DFT results

Crystal & Symmetry & Case & Functional & Theoretical electronic band gap [eV] & observed \\
\hline
In3AlP4 & Cm & -2.4% uniaxial strain along [001] & HSE06@PBE & 1.8 & In3AlP4 (alloy, P63mc): band gap 2.05 eV (nanostructure, 300 K, cathodoluminescence) \\